Simulation summary

At the r2SCANh level, V₇FeAg₇BaF₄₈ (C2/m) shows a calculated Eg of 1.07 eV.

At the HSE level, Cd₃SiO₄F₂ (Pnma) shows a calculated Eg of 3.68 eV.

At the HSE level, MgCs₂O₂ (Ibam) shows a calculated Eg of 3.27 eV.

According to HSE, PdPr₄O₇ (C2/m) (remark: 4f levels left out) has a calculated Eg of 2.27 eV.

At the HSE level, CdHgAs₄O₁₂ (C2/m) shows a calculated Eg of 3.00 eV.

At the HSE level, LuLi₃O₃ (P2₁/m) shows a calculated Eg of 6.27 eV.

According to DD-RSH-CAM with spin-orbit coupling, wurtzite MgSe (P63mc) has a calculated Eg of 4.51 eV. Measurements on MgSe (zincblende, F-43m) find a band gap of 4.0 eV.

At the HSE level, V₃CoO₉ (C2/c) shows a calculated Eg of 3.09 eV.

According to DD-RSH-CAM with spin-orbit coupling, BiCa₃I₃ (Pm3̄m) has a calculated Eg of 1.99 eV.

At the r²SCAN level, SnNb₈C₆As₄ (P2/m) shows a calculated Eg of 0.00 eV.

At the r²SCAN level, Nb₃Ca₂CsO₁₀ (P2₁/c) shows a calculated Eg of 2.58 eV. As measured, Nb3Ca2CsO10 (Pna21) has a band gap of 3.65 eV (powder, diffuse reflectance).

According to G0W0 with spin-orbit coupling, GaIn₂ScO₆ (Pna2₁) has a calculated Eg of 4.17 eV.

According to GGA-PBEsol, Au₂BaO₂ (I4₁/amd) has a calculated Eg of 1.44 eV.

At the HSE level, CrAlO₃ (R3c) shows a calculated Eg of 4.77 eV.

At the HSEsol level, InYNHS₂ (R3̄m) shows a calculated Eg of 3.09 eV.

At the HSE level, CdMgCa₃O₅ (Cm) shows a calculated Eg of 4.31 eV.

According to HSE, IrGa₃La₄O₁₂ (P2₁/c) has a calculated Eg of 4.08 eV.

According to r²SCAN, Cu₂ZrScAs₃ (P2₁/m) has a calculated Eg of 0.00 eV.

According to HSE, AuAgPdZr (Pmn2₁) has a calculated Eg of 0.00 eV.

According to r²SCAN, TiP2O7 (P21/c) has a calculated Eg of 3.34 eV.

According to HSE, ordered In₀.₅Al₀.₅Cl₂ (P2₁/c) has a calculated Eg of 5.03 eV.

At the HSE level, AuTlS₂ (Pnnm) shows a calculated Eg of 0.77 eV.

According to r²SCAN, Pb₂Ca₅O₈ (Immm) has a calculated Eg of 1.40 eV.

According to HSE, K2(NO2)(NO3) (Pmn21) has a calculated Eg of 4.33 eV.